Calculations on Mn₂B₃ in Cmcm, no. 63 (without spin polarization) with PBEsol yield a lattice parameter a of 2.783 Å, a b-axis length of 17.79 Å, a c-axis lattice parameter of 2.991 Å, a crystallographic density D_x of 6.381 g/cm³ and an average distance from each atom to its closest neighbor of 1.890 Å. With r²SCAN, we obtain for NiBiNO in P4/nmm, no. 129 (12 GPa) a lattice parameter a of 3.668 Å, a c-axis lattice parameter of 7.310 Å, a crystallographic density D_x of 10.05 g/cm³, an average distance from each atom to its closest neighbor of 2.099 Å, a shortest Bi–X distance (X in the first shell) of 2.255 Å and a maximum distance from Bi to its first-shell neighbors of 2.255 Å. With HSE06, we obtain for MgHg₂Zn₂Te₅ in Imm2, no. 44 a lattice parameter a of 4.496 Å, a b-axis length of 4.502 Å, a c-axis lattice parameter of 32.00 Å, a crystallographic density D_x of 6.123 g/cm³ and an average distance from each atom to its closest neighbor of 2.746 Å. With HSE06, we obtain for tin(II) selenide (SnSe) in I4/m, no. 87 (+1.6% (001) biaxial strain) a lattice parameter a of 12.05 Å, a c-axis lattice parameter of 3.910 Å, a crystallographic density D_x of 4.624 g/cm³, an average distance from each atom to its closest neighbor of 2.703 Å, a shortest Se–X distance (X in the first shell) of 2.703 Å and a maximum distance from Se to its first-shell neighbors of 3.320 Å. Measurements on unstrained SnSe (orthorhombic, Pnma) find a density of 6.18 g/cm³. With r2SCAN+D3(BJ), we obtain for elemental selenium (Se) in C2/c, no. 15 a lattice parameter a of 20.29 Å, a b-axis length of 10.28 Å, a c-axis lattice parameter of 9.158 Å, a crystallographic density D_x of 4.462 g/cm³, an average distance from each atom to its closest neighbor of 2.347 Å and a cell angle beta (conventional cell) of 99.91 °. As measured, Se (hexagonal (metallic), P3121) has a density of 4.79 g/cm³. With r²SCAN, we obtain for AgCd₂GaSe₄ in Cm, no. 8 (+2% (010) biaxial strain) a lattice parameter a of 15.75 Å, a b-axis length of 4.113 Å, a c-axis lattice parameter of 7.557 Å, a crystallographic density D_x of 5.424 g/cm³, an average distance from each atom to its closest neighbor of 2.525 Å and a shortest Ga–X distance (X in the first shell) of 2.389 Å. As measured, unstrained AgCd2GaSe4 (orthorhombic wurtzite superstructure) has a density of 5.763 g/cm³ (calculated from lattice parameters). Calculations on Mo2S2SeTe in P3m1 (-3% biaxial strain in the (0001) plane) with r2SCAN+D3(BJ) yield a lattice parameter a of 3.190 Å, a c-axis lattice parameter of 13.04 Å, a crystallographic density D_x of 6.683 g/cm³, an average distance from each atom to its closest neighbor of 2.462 Å, a shortest Te–X distance (X in the first shell) of 2.693 Å and a maximum distance from Te to its first-shell neighbors of 2.693 Å. Calculations on Ir3Ge4 in R-3m with r²SCAN yield a lattice parameter a of 3.856 Å, a c-axis lattice parameter of 27.22 Å, a crystallographic density D_x of 12.32 g/cm³ and an average distance from each atom to its closest neighbor of 2.482 Å. With HSE06, we obtain for CdHg₃Mg₄S₂Se₆ in Cm, no. 8 (uniaxial strain ε = +2% along [010]) a lattice parameter a of 28.35 Å, a b-axis length of 4.338 Å, a c-axis lattice parameter of 7.294 Å, a crystallographic density D_x of 5.170 g/cm³, an average distance from each atom to its closest neighbor of 2.566 Å and a shortest S–X distance (X in the first shell) of 2.453 Å. With r²SCAN, we obtain for TaCuGa2 in P4/mmm a lattice parameter a of 3.926 Å, a c-axis lattice parameter of 3.783 Å, a crystallographic density D_x of 10.93 g/cm³ and an average distance from each atom to its closest neighbor of 2.726 Å. Calculations on Ca6Si2NF in Fm-3m with r²SCAN yield a lattice parameter a of 9.524 Å, a crystallographic density D_x of 2.535 g/cm³ and an average distance from each atom to its closest neighbor of 2.536 Å. Calculations on BiMoN₃ in Ama2, no. 40 (uniaxial strain ε = +1% along [100]) with HSE06 yield a lattice parameter a of 3.800 Å, a b-axis length of 14.34 Å, a c-axis lattice parameter of 5.671 Å, a crystallographic density D_x of 7.456 g/cm³, an average distance from each atom to its closest neighbor of 1.933 Å and a shortest N–X distance (X in the first shell) of 1.767 Å. Calculations on Pt2Se3 in R-3m (-1% biaxial strain in the (0001) plane) with r2SCAN+D3(BJ) yield a lattice parameter a of 3.701 Å, a c-axis lattice parameter of 50.67 Å, a crystallographic density D_x of 10.39 g/cm³, an average distance from each atom to its closest neighbor of 2.475 Å, a shortest Se–X distance (X in the first shell) of 2.429 Å and a maximum distance from Se to its first-shell neighbors of 2.510 Å. Calculations on TiNbCo2Cu in Ama2 with r²SCAN yield a lattice parameter a of 5.855 Å, a b-axis length of 9.586 Å, a c-axis lattice parameter of 9.568 Å, a crystallographic density D_x of 7.971 g/cm³ and an average distance from each atom to its closest neighbor of 2.433 Å. Calculations on dibismuth tritelluride (Bi₂Te₃) in Fdd2, no. 43 (-2% (100) biaxial strain) with PBEsol yield a lattice parameter a of 13.65 Å, a b-axis length of 13.76 Å, a c-axis lattice parameter of 7.140 Å, a crystallographic density D_x of 7.935 g/cm³, an average distance from each atom to its closest neighbor of 3.033 Å and a shortest Bi–X distance (X in the first shell) of 2.991 Å. Experimentally, unstrained Bi2Te3 (R-3m) has a density of 7.73 g/cm³ (298 K). With r2SCAN+D3(BJ), we obtain for ZnGa2SiO6 in P-6m2 a lattice parameter a of 3.125 Å, a c-axis lattice parameter of 12.21 Å, a crystallographic density D_x of 5.287 g/cm³ and an average distance from each atom to its closest neighbor of 1.811 Å. With HSE06, we obtain for Mg₂HgCdSe₄ in P3m1, no. 156 a lattice parameter a of 4.294 Å, a c-axis lattice parameter of 13.92 Å, a crystallographic density D_x of 5.062 g/cm³ and an average distance from each atom to its closest neighbor of 2.604 Å. With r²SCAN, we obtain for Zr₄N₂O₅ in I4cm, no. 108 (+1% (110) biaxial strain) a lattice parameter a of 10.22 Å, a c-axis lattice parameter of 10.19 Å, a crystallographic density D_x of 5.903 g/cm³, an average distance from each atom to its closest neighbor of 2.165 Å, a shortest O–X distance (X in the first shell) of 2.143 Å and a maximum distance from O to its first-shell neighbors of 2.316 Å. With r²SCAN, we obtain for Ba3Mn2FeO9 in P3m1 (-1.5% biaxial strain in the (0001) plane) a lattice parameter a of 5.480 Å, a c-axis lattice parameter of 6.866 Å, a crystallographic density D_x of 6.711 g/cm³, an average distance from each atom to its closest neighbor of 2.056 Å, a shortest Fe–X distance (X in the first shell) of 1.907 Å and a maximum distance from Fe to its first-shell neighbors of 2.061 Å. With PBEsol, we obtain for Co₅Ga in Cmmm, no. 65 (without spin polarization) a lattice parameter a of 3.458 Å, a b-axis length of 10.47 Å, a c-axis lattice parameter of 3.451 Å, a crystallographic density D_x of 9.688 g/cm³ and an average distance from each atom to its closest neighbor of 2.394 Å. Calculations on C₅H₅Cl₃Ti in P2₁/m, no. 11 (1.5 GPa) with r2SCAN+D3(BJ) yield a lattice parameter a of 6.226 Å, a b-axis length of 10.13 Å, a c-axis lattice parameter of 6.334 Å, a crystallographic density D_x of 2.039 g/cm³, an average distance from each atom to its closest neighbor of 1.405 Å and a shortest Ti–X distance (X in the first shell) of 2.220 Å. Experimentally, C5H5Cl3Ti (P21/m) has a = 6.589, b = 10.395, c = 6.69 Å (296 K, X-ray diffraction, on the paper's own axes). With r²SCAN, we obtain for Ti5Ru3 in P4/mmm a lattice parameter a of 3.071 Å, a c-axis lattice parameter of 12.67 Å, a crystallographic density D_x of 7.536 g/cm³ and an average distance from each atom to its closest neighbor of 2.643 Å. Calculations on Pt₅Pd₂Zn in I4/mmm, no. 139 with r²SCAN yield a lattice parameter a of 3.900 Å, a c-axis lattice parameter of 15.73 Å, a crystallographic density D_x of 17.40 g/cm³ and an average distance from each atom to its closest neighbor of 2.742 Å. Calculations on sodium hexafluorotantalate (NaTaF₆) in Fm3̄m, no. 225 with HSE06 yield a lattice parameter a of 8.411 Å, a crystallographic density D_x of 3.549 g/cm³, an average distance from each atom to its closest neighbor of 1.955 Å, a shortest Ta–X distance (X in the first shell) of 1.906 Å and a maximum distance from Ta to its first-shell neighbors of 1.906 Å. In experiments on it, a = 8.28 Å (powder X-ray diffraction).